Calculated properties

| Formula | Symmetry | Case | experimental value | Functional | Result |
|---|---|---|---|---|---|
| PtLiSi | F4̄3m | ε_biax = +2% in the (001) plane | - | MACE-MPA-0 (machine-learned potential) | lowest zone-center optical phonon frequency (negative if imaginary) 227.2 cm-1 |
| bcc In | - | - | In (I4/mmm): volume = 25.49 Å³/atom (diffraction) | r²SCAN | average volume per atom 26.6 A^3/atom |
| Ti₃Se₄Te₂ | P3̄m1 | - | - | PBE+D3(BJ) | density of states N(E) averaged over approximately EF ± 0.2 eV 0.394 states/eV per atom |
| Sr₃MgPtO₆ | R3̄c | - | volume = 13.56 Å³/atom (293 K, diffraction) | PET-MAD-S 1.6 (machine-learned potential) | average volume per atom 13.5 A^3/atom |
| HfTiS4 | P-4m2 | - | - | GGA-PBEsol | a-axis lattice constant 4.253 Å; c 6.184 Å; density ρ 5.264 g/cm^3; ⟨dNN⟩ 2.458 Å |
| In₂AlAs₂Sb | I4̄m2 | - | - | PET-MAD-S 1.6 (machine-learned potential) | E_form -0.36 eV/atom |
| GaAlO₃ | Cm | - | GaAlO3 (alloy, R-3c): band gap = 6.45 eV (film, XPS energy-loss onset) | PBE0@PBE | computed lowest direct band-gap energy E_dir 5.630 eV |
| MgTiO₃ | C2/m | ε_biax = +2% in the (001) plane | unstrained MgTiO3 (R-3): density = 3.85 g/cm³ | GGA-PBE | a-axis lattice constant 12.85 Å; lattice parameter b 3.115 Å; c 6.040 Å; density ρ 3.431 g/cm^3; ⟨dNN⟩ 1.912 Å; minimum first-shell distance around Mg 1.957 Å |